DFT results

Sc4SbTe4 in C2/m, #12, [001] axis strained uniaxially by +2%
functional: HISS
calculated bandgap: 0.00 eV

AlLiSe2 in I-42d, #122, [100] axis strained uniaxially by -0.8%
functional: DFT-HSE06
calculated bandgap: 4.01 eV
experiment: unstrained AlLiSe2 (Pna21): band gap 3.6 eV (powder, optical band gap)

HfIn2MgO6 in R-3, #148, in the unit cell of MgLa2HfO6
functional: DFT-HSE06
calculated bandgap: 3.38 eV

Ga2Co2RhIrHf2 in P-4m2, #115
functional: DFT (LDA)
calculated bandgap: 0.00 eV